Volume: theory against experiment

cubic Laves phase GdIr2: calculated: DFT (r2SCAN) 18.04 Å³/atom; DFT (PBEsol) 17.66 Å³/atom; DFT (PBE) 18.35 Å³/atom | experiment: 17.93 Å³/atom (diffraction)
C10H8Cl2Fe (C2/c): calculated: r2SCAN+rVV10 10.4 Å³/atom | experiment: 10.85 Å³/atom (173 K, diffraction)
2H-BaMnO3 (P63/mmc): calculated: hybrid DFT (HSE06) 13.63 Å³/atom; DFT (LDA) 12.51 Å³/atom; DFT (PBEsol) 13.33 Å³/atom | experiment: 13.54 Å³/atom (diffraction)
PrBr3 (P63/m): calculated: r2SCAN+rVV10 30.27 Å³/atom | experiment: 29.59 Å³/atom (diffraction)
beta-RbSmMo2O8: calculated: DFT (r2SCAN) 16.72 Å³/atom | experiment: 16.21 Å³/atom (300 K, diffraction)
zircon TbVO4: calculated: DFT (LDA) 12.89 Å³/atom; DFT (PBE) 13.77 Å³/atom; DFT (r2SCAN) 13.43 Å³/atom | experiment: 13.58 Å³/atom (diffraction); 13.44 Å³/atom (diffraction)
Na2Cu(C5O5)2·6H2O (P-1): calculated: r2SCAN+rVV10 9.72 Å³/atom | experiment: 10.26 Å³/atom (295 K, diffraction)
C6H4ClIO (P21/c): calculated: r2SCAN+rVV10 13.47 Å³/atom | experiment: 14.23 Å³/atom (296 K, diffraction); 13.91 Å³/atom (150 K, diffraction); 14.06 Å³/atom (200 K, diffraction)